Simulation summary

Formula & Space group & System & Functional & Result & experiment \\
\hline
InAlN2 & R-3m & +1% biaxial strain in the (0001) plane & GW (G0W0@PBE) & calculated bandgap 2.71 eV & Al0.5In0.5N (alloy, wurtzite, P63mc): optical gap = 2.56 eV (film, sputtered on sapphire, degenerate n-type 10^20-10^21 cm-3, Burstein-Moss shifted) \\
MgMn$_5$S$_3$Se$_3$ & P3m1 & - & SevenNet-0 (machine-learned potential) & lowest q = 0 optical phonon frequency ν$_{opt}$ (minus sign if imaginary) 29.12 cm-1 & - \\
LaAl2Ge2 & P-3m1 & +0.75% biaxial strain in the (0001) plane & PBE & lowest q = 0 optical phonon frequency ν$_{opt}$ (minus sign if imaginary) 92.97 cm-1 & - \\
hexagonal sodium antimonide & P6$_3$/mmc & biaxially strained by -1.5% in the (0001) plane & r2SCAN & directional harmonic mean hole mass ⟨1/m$_h$*⟩⁻¹ 0.357 m0; energy difference ΔE with respect to the unstrained lattice 2.594 meV atom⁻¹; average in-plane normal stress (+ tensile, − compressive) -0.985 GPa & - \\
TiWTaC$_3$ & C2/c & - & PBEsol & calculated bandgap 0.00 eV & - \\
PbMg$_3$S$_2$Se$_2$ & Cmmm & - & PET-OMat-S (machine-learned potential) & lowest q = 0 optical phonon frequency ν$_{opt}$ (minus sign if imaginary) -52.79 cm-1 & - \\
cobalt(II) oxide & R3m & - & PBEsol & cell volume per atom 10.6 Å3/atom & CoO (Fm-3m): volume = 9.65 Å³/atom (diffraction) \\
ZrSi3O8 & C2/m & - & PBE & lowest q = 0 optical phonon frequency ν$_{opt}$ (minus sign if imaginary) -86.70 cm-1; one-third of the trace of the high-frequency dielectric tensor 4.141; static refractive index n(0) averaged over directions 2.035 & - \\